## antifluorite Li2Te
r²SCAN+D3 results
volume: 22.3 Å³/atom
experimental value: volume 22.93 Å³/atom (diffraction)

## h-HoMnO3
r²SCAN+rVV10 results
volume: 12.1 Å³/atom
experimental value: volume 12.43 Å³/atom (diffraction)

## orthorhombic Sb2Se3 (space group Pnma)
r²SCAN+rVV10 results
volume: 27.8 Å³/atom
experimental value: volume 27.09 Å³/atom (diffraction)

## RbPSe6 (space group Pca21)
r2SCAN meta-GGA results
volume: 30.6 Å³/atom
experimental value: volume 28.92 Å³/atom (293 K, diffraction)